First-principles data

r²SCAN run on CuS2 [Pa-3] finished: volume = 16 Å³/atom; vs lab value: volume 16.17 Å³/atom (diffraction)
r²SCAN run on LuNpF8 [P422] finished: volume = 13 Å³/atom
r²SCAN run on Tl3AsO4 [P-43m] finished: volume = 21 Å³/atom
r2SCAN+rVV10 run on Ag2PbSnI6 [R3] finished: volume = 38 Å³/atom
GGA-PBE run on Ti6CuAl [P-6m2] finished: volume = 16 Å³/atom
r²SCAN run on Ag2PdCl6 [P-31m] finished: volume = 26 Å³/atom
r²SCAN run on KAg6F3 [R-3m], no spin finished: volume = 18 Å³/atom
r2SCAN+U run on V4O5F [C2] finished: volume = 10 Å³/atom
r2SCAN+rVV10 run on Cs2CuInCl6 [I4/mmm] finished: volume = 26 Å³/atom
r²SCAN run on SnAs2 [P-3m1] finished: volume = 23 Å³/atom
r2SCAN+rVV10 run on Li6YSb3 [R-3m] finished: volume = 20 Å³/atom
r²SCAN run on ordered MnCo2Sn0.5Ge0.5 [R-3m] finished: volume = 12 Å³/atom
r²SCAN run on La2O3 [Pnma] finished: volume = 16 Å³/atom; vs lab value: La2O3 (Ia-3): volume 18.62 Å³/atom (diffraction)
r2SCANh run on NaBiMo2O8 [I-4] finished: volume = 13 Å³/atom
r²SCAN run on Cs2Li2(O2)(OH)2 [Immm] finished: volume = 18 Å³/atom
r²SCAN run on NaCoF3 [Cmcm] finished: volume = 11 Å³/atom; vs lab value: NaCoF3 (Pnma): volume 11.83 Å³/atom (293 K, diffraction)
GGA-PBE run on La3Ni3SiP2 [Cmcm] finished: volume = 20 Å³/atom
r²SCAN run on alpha-Mg3Bi2 finished: volume = 28 Å³/atom
r2SCAN+rVV10 run on NaAlF4 [Cmcm] finished: volume = 12 Å³/atom; vs lab value: volume 11.86 Å³/atom (293 K, diffraction)
HSE run on NaMn4O8 [P42/m] finished: volume = 11 Å³/atom
r²SCAN run on ZrIr [Pnma] finished: volume = 18 Å³/atom; vs lab value: ZrIr (Pm-3m): volume 18.26 Å³/atom (diffraction)
HSE run on B2O3 [R32] finished: volume = 15 Å³/atom; vs lab value: B2O3 (P3121): volume 9.05 Å³/atom (diffraction)
r²SCAN run on Bi4TaO8Cl [P4/mmm] finished: volume = 15 Å³/atom; vs lab value: Bi4TaO8Cl (Pna21): volume 15.40 Å³/atom (diffraction)
r2SCAN+D4 run on H2Cl2O5 [Cm] finished: volume = 14 Å³/atom
r2SCAN+U run on K3CoO4 [I-42m] finished: volume = 18 Å³/atom
r2SCAN+U run on SnVO4 [Cmmm] finished: volume = 11 Å³/atom
r²SCAN run on Ag2ZnO2 [P41212] finished: volume = 14 Å³/atom
GGA-PBE run on Rb3Au2I5 [C2/m] finished: volume = 71 Å³/atom
r²SCAN run on BPN2F2 [P21] finished: volume = 11 Å³/atom
r2SCAN+D4 run on SeIBr [Pna21] finished: volume = 37 Å³/atom
GGA-PBE run on Ba3Gd2Lu2O9 [R3] finished: volume = 17 Å³/atom
GGA-PBE run on Eu(OH)Cl [P63mc] finished: volume = 19 Å³/atom